{"formula": "C3Ge3Si4Ta2", "sg": "P3m1, no. 156", "xc": "rSCAN", "remark": "doubtful: it includes the strain energy of another functional's geometry", "enthalpy of formation [eV/atom]": 0.24}
{"formula": "wurtzite aluminium arsenide", "xc": "PBEsol", "calculated E_g (direct) [eV]": 1.703, "experiment": "AlAs (F-43m): smallest direct gap = 3.02 eV (298 K, at zone centre)"}
{"formula": "rutile (titanium(IV) oxide)", "xc": "MACE-MPA-0 (machine-learned potential)", "energy relative to the P21/c phase [meV atom⁻¹]": -54.03}
{"formula": "ordered Sn0.5Si0.5O2", "sg": "P21/c, no. 14", "xc": "PBEsol", "remark": "without LO-TO splitting", "highest phonon wavenumber at q = 0 (without LO–TO splitting) [cm^-1]": 819}
{"formula": "Hf2S3Se3Ti", "case": "2D form", "xc": "PBE", "IP [eV]": 5.62}
{"formula": "Mn5FeSn2", "sg": "Amm2", "case": "+2.4% biaxial strain in the (010) plane", "xc": "PBE", "net magnetization [Bohr magnetons per atom]": 1.37}
{"formula": "Bi4Sb2Te9", "sg": "C2/m, no. 12", "case": "-3% [010] uniaxial strain", "xc": "PBE+D3(BJ)", "average volume per atom [Å3/atom]": 32.6}
{"formula": "scandium(III) nitride", "sg": "Fm-3m, no. 225", "case": "fixed TiN cell", "xc": "r2SCAN+rVV10", "B_0 [GPa]": 427, "experiment": "ScN (Fm-3m): bulk modulus = 221 GPa (powder, synchrotron XRD in a diamond anvil cell to 53.9 GPa)"}
{"formula": "ordered In0.25Al0.75N", "sg": "P3m1, no. 156", "case": "external pressure of 5 GPa", "xc": "GW (G₀W₀@PBE)", "calculated E_g (direct) [eV]": 2.676}
{"formula": "lanthanum hexaboride", "sg": "Pm-3m, no. 221", "xc": "BLYP", "Hill-averaged Poisson ratio": 0.197, "speed of sound (longitudinal, polycrystalline) [km/s]": 8.487, "v_t (polycrystal) [km/s]": 5.215, "Debye temperature Θ_D from the average sound velocity [K]": 783.0, "experiment": "Poisson's ratio = 0.2, Debye temperature = 710 K (diffraction, x-ray)"}
{"formula": "Ag10Cu2Sn3Sb (silver copper tin antimonide)", "sg": "Pm, no. 6", "case": "-1.6% [010] uniaxial strain", "xc": "PBEsol", "average volume per atom [Å3/atom]": 17.5}
{"formula": "β-GaS", "sg": "P63/mmc", "xc": "PBE", "calculated E_g (direct) [eV]": 1.643, "experiment": "smallest direct gap = 2.83 eV (single crystal, 298 K, peak position, possibly excitonic, reflection peak)"}